First-principles data

Hg3SSe2 (space group P3m1), uniaxially strained by -1% along [0001] by MACE-MPA-0 (machine-learned potential) → cell volume per atom 30 Å³/atom
Sn3TiS8 (space group P3m1), uniaxially strained by -2% along [1-100] by r2SCAN+D3(BJ) → cell volume per atom 22 Å³/atom
AgNiB2Cl8 (space group P-3m1) by DFT (PBEsol) → formation enthalpy -0.6 eV atom⁻¹
Sn2Mn2LaN (space group Cmmm) by hybrid DFT (HSE06) → highest spin moment of any atom 3.601 μ_B
BiMnO4 (space group I41/amd), moments alternating up-down-up-down by DFT (PBEsol) → highest spin moment of any atom 1.563 μ_B, energy difference ΔE with respect to the FM-initialised solution 8.731 meV per Mn atom
Mo2Sr2CP2 (space group C2/m) by rev-vdW-DF2 → density of states within about 0.2 eV of the Fermi energy 0.680 states/eV per atom
TlPbGeO3F (space group P-6m2) by SevenNet-l3i5 (machine-learned potential) → formation enthalpy -1.3 eV atom⁻¹
ZrFeRh4 (space group F-43m) by GAM → cell volume per atom 16 Å³/atom
Pb2Ni2LaCa (space group P-3m1) by DFT (r2SCAN) → cell volume per atom 23 Å³/atom
Hf4GaC2Te (space group P-6m2) by PET-OMat-S (machine-learned potential) (remark: without LO-TO splitting) → maximum zone-center phonon frequency (no LO-TO splitting) 559 cm-1
HfCa2O4 (space group I4/mmm) by DFT (r2SCAN) → cell volume per atom 14 Å³/atom
V2CuO6 (space group P-1), (001)-plane biaxial strain: -1.6% by DFT (r2SCAN) → highest spin moment of any atom 0.662 μ_B, elastic strain energy 1.559 meV per atom, average in-plane normal stress (+ tensile, − compressive) -1.224 GPa; vs lab value: unstrained V2CuO6 (triclinic, P-1): ordered moment 0.72 μB (for Cu, 0 K, powder neutron diffraction with NMR extrapolation)
SrCsCO3F (space group P-6m2), (11-20)-plane biaxial strain: -1% by DFT (LDA) (remark: doubtful) → m_h* (harmonic average over directions) 2.027 m_0
GaHg2CuSe3S (space group Cm) by hybrid DFT (HSE06) → calculated band gap 0.6 eV
GaK3F6 (space group I4/m) by DFT (PBEsol) → formation enthalpy -2.8 eV atom⁻¹
ZnSrS2O8 (space group P-3) by MACE-MPA-0 (machine-learned potential) → Voigt–Reuss–Hill shear modulus 23.11 GPa, polycrystalline Young's modulus (Hill) 57.16 GPa, single-crystal elastic constant C11 69.19 GPa, single-crystal elastic constant C12 8.61 GPa, single-crystal elastic constant C13 26.20 GPa, single-crystal elastic constant C33 68.17 GPa
ordered Ba0.5Ca0.5Te (space group P4/mmm), keeping the BaSrTe2 lattice by DFT (r2SCAN) → Voigt–Reuss–Hill shear modulus 18.38 GPa, polycrystalline Young's modulus (Hill) 44.63 GPa, single-crystal elastic constant C11 49.03 GPa, single-crystal elastic constant C12 19.77 GPa, single-crystal elastic constant C13 8.92 GPa
Ni3P2 (space group P-4m2), keeping the Rh3P2 lattice by DFT (r2SCAN) → calculated band gap 0.0 eV
Ru4CoIr7 (space group C2), -3.6% uniaxial strain along [010] by DFT (PBEsol) → cell volume per atom 13 Å³/atom
SnHgCuAgTe4 (space group I-4) by DFT (r2SCAN) → formation enthalpy -0.2 eV atom⁻¹
CH8N4O4S (space group P-1) by r2SCAN+D3(BJ) → calculated band gap 5.8 eV
Mo6WNb (space group P4/mmm) by DFT (r2SCAN) → lattice parameter a 4.484 angstrom, unit cell dimension c 6.355 angstrom, crystallographic density D_x 11.08 g cm⁻³, mean nearest-neighbor separation 2.744 angstrom
AgSbS16F6 (space group C2/c), at 1.5 GPa by DFT (LDA) → cell volume per atom 18 Å³/atom; vs lab value: AgSbS16F6 (C2/c) at ambient pressure: volume 21.92 Å³/atom (diffraction)
CuAgCo6 (space group C2/m) by SevenNet-0 (machine-learned potential) → bulk elastic modulus 180 GPa
ordered SnS0.25Se0.5Te0.25 (space group P4/mmm) by DFT (PBEsol) → formation enthalpy -0.4 eV atom⁻¹
Sc3TeS2 (space group P-3m1), -2.25% biaxial strain in the (0001) plane, other dimensions held by r2SCAN+D3(BJ) → mean nearest-neighbor separation 2.647 angstrom, shortest Te–neighbor distance in the first coordination shell 2.851 angstrom, maximum first-shell Te–neighbour separation r_max 2.926 angstrom
Lu2S3 (space group R-3m) by rev-vdW-DF2 → cell volume per atom 25 Å³/atom
Pt7Ag (space group R-3m), keeping the AgCu7 lattice by DFT (r2SCAN) → mean nearest-neighbor separation 2.573 angstrom, average distance from the Pt site to its 12 nearest neighbors 2.594 angstrom
tetragonal perovskite TiBaO3, +1.8% shear deformation between [100] and [001] by DFT (PBEsol) → 50th-percentile optical transition energy 6.319 eV, elastic strain energy 0.852 meV per atom, shearing stress 1.775 GPa
VAg3O4 (space group P-43m) by hybrid DFT (HSE06) → calculated direct band gap 2.684 eV
Fe3B2 (space group P4/mbm), at 1.5 GPa by DFT (PBEsol) → lattice parameter a 5.426 angstrom, crystallographic density D_x 7.545 g cm⁻³, mean nearest-neighbor separation 2.027 angstrom, shortest Fe–neighbor distance in the first coordination shell 2.135 angstrom, maximum first-shell Fe–neighbour separation r_max 2.160 angstrom, volumetric strain -0.569 %
Ag3P11 (space group Cm), (100)-plane biaxial strain: -2% by GLLB-SC → calculated direct band gap 1.705 eV